DFT results

SevenNet-0 (machine-learned potential) run on Na₆AsBi (P6̄m2) finished: formation enthalpy = -0.39 eV/atom
rev-vdW-DF2 run on FeNbSe₄ (P6̄m2) finished: crystallographic density D_x = 6.343 g/cc, mean distance to the closest neighbouring atom = 2.509 Å, unit-cell edge length a = 3.389 Å, c-axis lattice parameter = 12.23 Å, average nearest-neighbor distance at the 6-coordinate Nb site = 2.594 Å
GGA-PBE run on 4H-Ge (P63/mmc), +2.25% biaxial strain in the (0001) plane finished: V/N = 24.9 Å³ per atom; vs experiment: unstrained Ge (Fd-3m): volume 22.64 Å³/atom (298 K, diffraction)
rev-vdW-DF2 run on PtS₂ (P6₃mc) finished: V/N = 19.4 Å³ per atom; vs experiment: PtS2 (P-3m1): volume 18.26 Å³/atom (diffraction)
HSE06@PBE run on ordered Sn₀.₂Si₀.₈C (P3m1), +3% uniaxial strain along [1-100], other dimensions held finished: theoretical band gap E_g = 1.78 eV
GGA-PBE run on InBi (P4/nmm) (remark: doubtful) finished: Fermi-surface average of v_F = 6.651 10⁵ m/s
GGA-PBEsol run on vacancy-ordered double perovskite Cs₂SnI₆ finished: V/N = 42.9 Å³ per atom; vs experiment: volume 43.67 Å³/atom (293 K, diffraction)
SevenNet-0 (machine-learned potential) run on half-Heusler LuAuSn finished: V/N = 24.6 Å³ per atom; vs experiment: volume 23.58 Å³/atom (diffraction)
GGA-PBEsol run on Li₈VO₆ (R3̄), at 9 GPa finished: unit-cell edge length a = 5.198 Å, c-axis lattice parameter = 14.42 Å, crystallographic density D_x = 2.989 g/cc, mean distance to the closest neighbouring atom = 1.866 Å, average nearest-neighbor distance at the 6-coordinate V site = 1.949 Å
LDA run on BaPbHf₂O₆ (Pmm2) finished: formation enthalpy = -3.44 eV/atom
SevenNet-0 (machine-learned potential) run on NaLaTi₂O₆ (P4/mmm), -2.4% uniaxial strain along [010] finished: V/N = 11.9 Å³ per atom
r²SCAN run on stannite Cu₂HgGeS₄ (I4̄2m), +0.75% biaxial strain in the (001) plane finished: out-of-plane strain ε_⊥ for the (001) orientation = -1.002 %